DFT results

PET-OMat-S (machine-learned potential) predicts that γ-molybdenum monocarbide (space group P-6m2) has a V/N of 10.4 A^3/atom.
r2SCAN meta-GGA gives AlInN2 (aluminum indium nitride) (space group R-3m) a V/N of 10.4 A^3/atom.
r2SCAN meta-GGA gives Be2C (space group Fm-3m) (at 15 GPa) a V/N of 6.3 A^3/atom. Measurements on Be2C (Fm-3m) at ambient pressure find a volume of 6.77 Å³/atom (diffraction).
DFT-LDA predicts that AlBP2 (space group R3m) has a V/N of 15.5 A^3/atom.
DFT (PBE) gives rock-salt burnt lime (space group Fm-3m) (ε_[001] = +3%, uniaxial) a V/N of 14.5 A^3/atom. When unstrained CaO (Fm-3m) is measured, the volume is 13.92 Å³/atom (298 K, diffraction).
DFT-LDA predicts that shandite-type Ni3Pb2Se2 (space group R-3m) has a V/N of 17.4 A^3/atom. In the lab, it shows a volume of 18.59 Å³/atom (diffraction).
PET-OMat-S (machine-learned potential) gives TaNb3 (space group P4/mmm) a V/N of 18.3 A^3/atom.
DFT (PBEsol) gives beta-elemental tin (space group I41/amd) ((001) in-plane biaxial strain of -1.6%) a V/N of 26.2 A^3/atom. As measured, unstrained Sn (I41/amd) has a volume of 27.05 Å³/atom (diffraction).
SCAN gives GaAl3N4 (gallium aluminum nitride) (space group P-4m2) a V/N of 10.6 A^3/atom.
DFT-LDA predicts that arsenopyrite-type OsAsS has a V/N of 15.8 A^3/atom.
GFN1-xTB (tight binding) gives zinc-blende aluminum monophosphide (ε_[111] = +1%, uniaxial) a V/N of 21.6 A^3/atom.
DFT (PBE) predicts that Ca3GeP (space group Pm-3m) has a V/N of 31.3 A^3/atom.